orthorhombic NiPdSi2 (space group Pmc21) by GGA-PBEsol (remark: doubtful: it includes the strain energy of another functional's geometry) => ΔEf -0.58 eV/atom
tetragonal CaEu (space group P4/mmm) by GGA-PBEsol (remark: not the ground state) => Fermi velocity averaged over the Fermi surface 2.204 10⁵ m/s, maximum atom-resolved spin moment 6.700 μ_B
cubic Nb (niobium) (space group Fm-3m) by rSCAN => average DOS within approximately ±0.2 eV of the Fermi level 1.387 states/eV per atom, Fermi velocity averaged over the Fermi surface 5.187 10⁵ m/s
orthorhombic SrZrO3 (strontium zirconate) (space group Amm2) by PW91 (remark: doubtful: it includes the strain energy of another functional's geometry) => structural energy difference relative to the Pm-3m form -4.44 meV atom⁻¹
CuSe (space group P4/nmm) by PBE+D3 => atomic volume 18.2 Å3/atom; vs observed: CuSe (P63/mmc): volume = 19.31 Å³/atom (diffraction)
AlZrTaC3 (space group C2/c) by PW91 => ΔEf -0.41 eV/atom
trigonal Br6MgPbSn (space group P312), at 4 GPa by HSE06@PBE => theoretical lowest direct bandgap 2.517 eV
triclinic Ag2Ge4Ni5O14 (space group P-1) by PBE+U => net spin moment 0.08 μ_B/atom